crystal  space group  theory  V/N [Å^3/atom]  experimental value
MgZnTe2  I-42d  r²SCAN  31.1  -
YZrSb  P4/nmm  SevenNet-0 (machine-learned potential)  25.6  -
Sc2RuIn  P4/mmm  HSE  19.2  volume 19.23 Å³/atom (293 K, diffraction)
Pd2Au  I4/mmm  GGA-PBEsol  15.3  -